[revPBE+D3(BJ)] AlIn4P3Sb2 (Cm, no. 8), (010)-oriented surface, 4.3-Å-thick slab: electron affinity = 3.61 eV
[DFT-PBE] Cd2Hg2SeTe3 (R3m), (11-20) surface, 4.6 Å film: electron affinity = 3.82 eV
[DFT-PBE] MoWS4, two-dimensional crystal: electron affinity = 3.99 eV
[WC] cadmium(II) selenide (CdSe), (10-10) slab, t ≈ 11 Å, outermost Se atoms replaced with S: electron affinity = 4.54 eV
[MS2] B2 muriate of potash (Pm-3m, no. 221), (110)-oriented surface, 16.3-Å-thick slab: electron affinity = 0.95 eV; vs measured: KCl (Fm-3m): electron affinity = 0.6 eV (published photoelectric threshold minus luminescence-excitation gap)
[RPBE+D3] gallium sesquisulfide (Ga2S3) (R-3, no. 148), (11-20)-oriented surface, 9.3-Å-thick slab (remark: doubtful: the cells may differ in a second way, such as a distortion that only some of them made, so their differences needn't come from the stated change): electron affinity = 5.01 eV
[hybrid DFT (HSE06)] MgZnAsCl (P3m1), sheet, 1 layer (remark: doubtful): electron affinity = 2.74 eV
[DFT (LDA)] TlGaSeTe (P3m1), sheet, 2 layers (remark: doubtful): electron affinity = 5.33 eV
[DFT-PBE] hafnium zirconate (HfZrO4) (Pmmn, no. 59), (010)-oriented surface, 3.6-Å-thick slab: electron affinity = 2.48 eV
[PBE+D3(BJ)] Sc2Te3 (R-3m), sheet, 3 layers: electron affinity = 4.88 eV
[PW91] ferroelectric LiNbO3 (R3c), (11-20) surface, 10.4 Å film: electron affinity = 3.60 eV; vs measured: LiNbO3 (R3c): electron affinity = 1.5 eV
[DFT (r2SCAN)] zircon-type hafnium orthosilicate, (110)-oriented surface, 7.0-Å-thick slab: electron affinity = 3.31 eV